First-principles data

1. TaVO₅ (tantalum vanadium oxide) (Pnma), -1.2% isotropic strain within the (001) plane: PET-OMat-S+D3(BJ) (machine-learned potential) volume 16.7 A^3/atom; vs observed: unstrained TaVO5 (Pnma): volume 16.19 Å³/atom (diffraction)
2. RbO₄I (F4̄3m): MACE-MPA-0 (machine-learned potential) lowest zone-center optical phonon frequency (negative if imaginary) -84.45 cm-1
3. chalcopyrite MgSiAs2 (I-42d): DFT-LDA volume 22.9 A^3/atom
4. ordered Ge₂.₅Si₀.₅N₄ (R3̄m): PET-OMAD-S+D3(BJ) (machine-learned potential) elastic constant C44 167.3 GPa, polycrystalline Poisson's ratio ν (Hill average) 0.199, empirically estimated Vickers hardness 29.08 GPa, speed of sound (longitudinal, polycrystalline) 9.025 km s⁻¹, transverse elastic wave velocity in the polycrystal 5.531 km s⁻¹, Debye temperature from elastic constants 858.8 K
5. CdSiO3 (C2/m): DFT (PBEsol) (remark: doubtful) m_h* (harmonic average over directions) 1.262 m_0
6. Bi2Te3 (R-3m), -0.75% biaxial strain in the (0001) plane: PET-OMat-S+D3(BJ) (machine-learned potential) energy difference ΔE with respect to the unstrained lattice 0.532 meV atom⁻¹, average of the two in-plane principal stresses (tension taken as positive) -0.347 GPa
7. ordered Al₀.₅In₀.₅N (P4̄m2): DFT-LDA calculated E_gap 1.02 eV; vs observed: Al0.5In0.5N (alloy, wurtzite, P63mc): optical gap 2.56 eV (film, sputtered on sapphire, degenerate n-type 10^20-10^21 cm-3, Burstein-Moss shifted)
8. BaSr2Nb3O9 (P4/mmm): SevenNet-0 (machine-learned potential) lowest zone-center optical phonon frequency (negative if imaginary) 56.86 cm-1
9. LaLuSc₂O₆ (lanthanum lutetium scandium oxide) (I4̄2m): DFT (PBEsol) calculated smallest direct gap 3.414 eV
10. MnFe₂NiO₆ (manganese iron nickel oxide) (P1̄): r2SCAN meta-GGA magnetization M 0.10 μ_B/atom
11. TaMoTe₄ (tantalum molybdenum telluride) (P6̄m2), +2.4% biaxial strain in (0001), no Poisson relaxation: r²SCAN+rVV10 D(E) averaged from about 0.2 eV below to about 0.2 eV above E_F 0.493 states/eV per atom
12. CuInGeSe₄ (I4̄), +1% isotropic strain within the (001) plane: SevenNet-0+D3(BJ) (machine-learned potential) volume 25.0 A^3/atom